Computed values

Compound  Space group  System  measured  Method  Remark  Result
K2 Mg1 Te4 Ti1  I-42m, no. 121  -  -  B3PW91  -  theoretical energy band gap 2.43 eV
Al3 Ca2 Cu1  R-3m, no. 166  -  -  PBEsol  -  C33 130.4 GPa; C44 42.74 GPa; Drude plasma energy ħω_p averaged over directions 5.155 eV; Drude plasma frequency for light polarized in the basal plane 5.291 eV; unscreened plasma frequency along c 4.872 eV; ρ0λ averaged over transport directions 12.03 10⁻¹⁶ Ω m²
Sc2 Zn6 Zr1  P6/mmm, no. 191  -  -  PBEsol  -  ΔEf -0.36 eV/atom
O4 Pb1 Sr3  Pm-3m, no. 221  -  -  HSE06  -  theoretical lowest direct band-gap energy E_dir 2.171 eV; mh* (harmonic average over directions) 0.175 m₀
In4 Sc3 Si2  P-62m, no. 189  -  -  r²SCAN+SOC  -  average DOS within approximately ±0.2 eV of the Fermi level 0.498 states/eV per atom
Cd5 S4 Te1  I-4m2, no. 119  -  -  PBEsol  -  cell parameter a 4.228 Å; unit-cell parameter c 29.54 Å; theoretical density 5.144 g/cm^3; nearest-neighbor distance averaged over all atoms 2.559 Å
La4 Ni1 Pt3 Si4  C2, no. 5  -  -  PBEsol  -  mean atomic volume 21.1 Å^3/atom
I1 Mg1 S1 Sb1 Se1  C2/m, no. 12  -  -  r²SCAN+SOC  -  excess enthalpy over a mechanical mixture of C2/m MgSbSe2I and C2/m MgSbS2I 2.552 meV per atom
Ga7P4As3  R3m  on the lattice of Al7P4As3  -  r2SCAN  -  static dielectric constant κ 12.4
Mg3ZnSe4  Amm2  -  -  PBEsol  -  mean atomic volume 26.3 Å^3/atom
AgPbSeF  P4/nmm  -  -  PBEsol  without LO-TO splitting  highest-frequency Γ mode without LO–TO splitting 247 cm⁻¹
I2 O6 Rb1 Tl1  Pm, no. 6  lattice fixed to that of KRbI2O6  -  r2SCAN  without LO-TO splitting  highest-frequency Γ mode without LO–TO splitting 797 cm⁻¹
Cu2 Ir1 Ti1  P4mm, no. 99  lattice fixed to that of TiCu2Al  -  LDA  -  average DOS within approximately ±0.2 eV of the Fermi level 0.805 states/eV per atom; average band velocity magnitude at EF 2.928 10⁵ m/s
Co1 Pt8  I4/mmm, no. 139  -  -  r2SCAN  doubtful: two programs disagree under PBEsol  magnetic moment per atom 0.45 μB per atom
K4 Sb2 Zn1  R-3m, no. 166  (10-10) in-plane biaxial strain of -2%  -  PBEsol  -  lowest optical phonon frequency at Γ (imaginary shown as negative) 20.97 cm⁻¹
Cu2 Ge1 S2 Se1  Imm2, no. 44  -  -  r2SCAN  -  ΔEf -0.39 eV/atom
Co3 Pt2  R-3m, no. 166  -  -  HSE06  -  theoretical energy band gap 0.00 eV
Sn4 Te5 Zn1  I4, no. 79  -  -  PBEsol  -  ΔEf -0.25 eV/atom
N1 Ti2  Pmmn, no. 59  -  N1 Ti2 (P42/mnm): formation enthalpy -397.4 kJ/mol (handbook value quoted as experimental)  PET-OMat-S (machine-learned potential)  -  ΔEf -1.28 eV/atom
Ag4 In1 Sb4 Sn3  Pm, no. 6  -  -  PBEsol  -  mean atomic volume 23.1 Å^3/atom
Cd1 Cl6 K1 Rb1 Sn1  R3, no. 146  -  -  vdW-DF3-opt2  -  ΔEf -1.60 eV/atom
TlAlPAs  P-4m2  -  -  r2SCAN  -  cell parameter a 4.125 Å; unit-cell parameter c 11.74 Å; theoretical density 5.605 g/cm^3; nearest-neighbor distance averaged over all atoms 2.480 Å
Al2 Os1 Ti1  F-43m, no. 216  -  -  BEEF-vdW  -  conduction-band effective mass 0.36 m₀
Al3 As3 In2 P2  Imm2, no. 44  -  -  r²SCANh  -  theoretical energy band gap 2.08 eV
Ba1 Ca3 Se4  P6_3/mmc, no. 194  -  -  rVV10  doubtful: it includes the strain energy of another functional's geometry  ΔEf -2.04 eV/atom
rutile SnO2  P42/mnm  -2.4% biaxial strain in the (100) plane  -  PET-OMat-S+D3(BJ) (machine-learned potential)  -  lowest optical phonon frequency at Γ (imaginary shown as negative) 140.4 cm⁻¹
Ga1 La1 Se2  P2_1, no. 4  -  -  r2SCAN  -  conduction-band effective mass 0.43 m₀
Ir1 Ti3  Immm, no. 71  -  -  MACE-MPA-0 (machine-learned potential)  without LO-TO splitting  highest-frequency Γ mode without LO–TO splitting 228 cm⁻¹
rock salt GaP  Fm-3m, no. 225  -  -  MACE-MPA-0 (machine-learned potential)  -  highest Γ-point phonon frequency of the simulation cell 240.7 cm⁻¹
As4 Ir1 Ni1 Ru2 Sr2  C222, no. 21  (010) in-plane biaxial strain of -2.4%  -  HISS  -  average DOS within approximately ±0.2 eV of the Fermi level 0.271 states/eV per atom; energy relative to the unstrained structure 15.56 meV per atom; average of the two in-plane principal stresses (tension taken as positive) -5.541 GPa
Al2 Mo1  Cmmm, no. 65  -  -  LDA  -  average DOS within approximately ±0.2 eV of the Fermi level 0.679 states/eV per atom
Cr1 Hf5  Cmmm, no. 65  -  -  PET-OMat-S (machine-learned potential)  -  mean atomic volume 20.5 Å^3/atom